Calculated properties

Within DFT-LDA, BiScAl2O6 (I-42m) (under 4 GPa) is found to have a hole effective mass mh* harmonically averaged over directions of 0.921 m_0.
Be3CdO4 (I-42m) (on the lattice of Be3MgO4) was studied in r2SCAN+rVV10, where its electron effective mass m* equals 0.41 m_0.
Within DFT (PBEsol), Cu2ZnSnO4 (P-3m1) (+1.5% (0001) biaxial strain) is found to have an out-of-plane strain normal to (0001) of -1.030 %.
Within DFT-LDA, CaPd5 (P6/mmm) is found to have an atomic volume of 17.0 A^3/atom. As measured, it has a volume of 16.15 Å³/atom (diffraction).